Q: What does PBEsol+D3 give for monoclinic ordered LiBa₀.₅Sr₀.₂₅Ca₀.₂₅Bi in C2/m?
A: The computed band gap is 0.3 eV.

Task: estimate the PBEsol result for monoclinic Cr2 Cu2 S6 Sb1 in C2/m (uud state).
Answer: density of states within about 0.4 eV of the Fermi level 0.194 states/eV per atom, spin polarisation near the Fermi level 9.72 %, largest spin moment on one atom 2.427 μB and energy relative to the parallel start 123.9 meV per Cr atom

Q: What does r²SCAN give for trigonal Ca3 Li2 Mg2 P4 in P-3m1?
A: The density is 2.281 g/cm³, the mean distance to the nearest neighbour is 2.646 Å, the lattice constant a is 4.236 Å, the lattice constant c is 14.36 Å and the mean distance from the Li site to its 3 nearest neighbours is 2.446 Å.

Task: estimate the SevenNet-0 (machine-learned potential) result for LiSc2NbO6 in P21/c.
Answer: energy of formation -3.0 eV per atom

Task: estimate the MACE-MPA-0 (machine-learned potential) result for Ta2CrMo in P4/mmm.
Answer: bulk modulus 269 GPa

Task: estimate the SevenNet-l3i5 (machine-learned potential) result for tetragonal Nb2 Ru1 in I4/mcm (remark: without LO-TO splitting).
Answer: top optical phonon 198 cm⁻¹

Task: estimate the SevenNet-l3i5 (machine-learned potential) result for tetragonal Cu2 Fe2 O5 S2 Sr3 in I4/mmm (biaxial ε_∥ = +1%, (001) plane).
Answer: volume 15 Å³ per atom

Task: estimate the rev-vdW-DF2 result for monoclinic Ge1 Mn1 Se4 in P2/m (AFM, alternating (100) planes).
Answer: computed band gap 0.0 eV

Task: estimate the PET-OMAD-S (machine-learned potential) result for tetragonal Rh1 Ti4 Zn1 in P4/nmm (+0.75% [110] uniaxial strain).
Answer: volume 15 Å³ per atom

Task: estimate the MACE-MPA-0 (machine-learned potential) result for rhombohedral Cr1 V4 in R-3m (-1% [0001] uniaxial strain).
Answer: volume 13 Å³ per atom

Task: estimate the r²SCAN result for YAl2CNO in R-3m.
Answer: density 4.192 g/cm³, mean distance to the nearest neighbour 1.992 Å, lattice constant a 3.352 Å, lattice constant c 45.16 Å and mean distance from the Y site to its 6 nearest neighbours 2.380 Å

Q: What does r²SCAN give for orthorhombic As1 Ca1 Li2 P1 in Fmm2 (I4mm ordered phase)?
A: The volume is 18 Å³ per atom.

Task: estimate the HSE06 result for orthorhombic Al3 As5 Ga4 P2 in Imm2 (at 1 gigapascals).
Answer: lattice constant a 3.952 Å, lattice constant b 3.952 Å, lattice constant c 39.14 Å, density 4.327 g/cm³, mean distance to the nearest neighbour 2.412 Å and shortest distance from P to its first shell of neighbours 2.378 Å

Task: estimate the mBEEF result for cubic Ag1 Cr2 S4 in Fd-3m (↑↑↓↓ spin order).
Answer: computed band gap 0.0 eV

Q: What does PBEsol give for PbMoF6 in P312 (+1.5% uniaxial strain along [0001])?
A: The largest spin moment on one atom is 1.647 μB, the energy relative to the unstrained cell is 0.377 meV/atom and the uniaxial stress, positive in tension is 0.418 GPa.

In experiments on LuTaO4 (M'-type fergusonite, P2/a, P2/c), a = 5.237, b = 5.424, c = 5.058 Å (ceramic, P2/a setting, powder XRD, on the paper's own axes). In experiments on unstrained LuTaO4 (phase not stated), the density is 9.75 g/cm³.
Q: What does r²SCAN give for M'-lutetium orthotantalate (biaxial ε_∥ = +0.75%, (010) plane)?
A: The lattice constant a is 5.106 Å, the lattice constant b is 5.380 Å, the lattice constant c is 5.290 Å, the density is 9.652 g/cm³, the mean distance to the nearest neighbour is 1.977 Å and the shortest distance from O to its first shell of neighbours is 1.877 Å.

Q: What does vdW-DF3-opt2 give for trigonal C3 Ge1 Pb8 in P3m1?
A: The density of states within about 0.4 eV of the Fermi level is 0.433 states/eV per atom.

Q: What does MACE-MPA-0+D3(BJ) (machine-learned potential) give for monoclinic ordered BaPdSe₀.₅S₁.₅ in C2?
A: The shear modulus (Hill average) is 17.37 GPa, the Young's modulus (Hill average) is 46.24 GPa, the highest zone-centre vibration of the computed cell is 323.0 cm⁻¹, the energy relative to the Pm order is -0.765 meV/atom, the Poisson's ratio (Hill average) is 0.331 and the longitudinal speed of sound in a polycrystal is 3.564 km/s.

Task: estimate the PBEsol result for orthorhombic Ge4 Pb1 Si10 Sn1 in Amm2 (biaxial ε_∥ = -0.75%, (010) plane).
Answer: volume 22 Å³ per atom

Task: estimate the r2SCAN+D3(BJ) result for triclinic C₁₆H₁₀ZnN₄O₂ in P-1 (at 2 gigapascals).
Answer: longest distance from C to its first shell of neighbours 1.433 Å and change in volume -8.819 %

Q: What does r2SCAN+D3(BJ)-ATM give for monoclinic C₆H₆N₂OS₂ in P2₁ (at 1 gigapascals)?
A: The computed smallest direct gap is 1.891 eV.

Q: What does MACE-MPA-0 (machine-learned potential) give for tetragonal ordered Si₀.₅Ge₀.₅S₂ in I-4?
A: The volume is 24 Å³ per atom.

Q: What does SCAN+rVV10 give for TlNiAlF6 in P312?
A: The net moment is 0.2 μB per atom.

Task: estimate the HSE06 result for orthorhombic Ba2 Hf1 O1 S3 in Immm (biaxial ε_∥ = -0.5%, (001) plane).
Answer: computed smallest direct gap 2.588 eV, energy relative to the unstrained cell 0.859 meV/atom and mean in-plane stress, positive in tension -1.042 GPa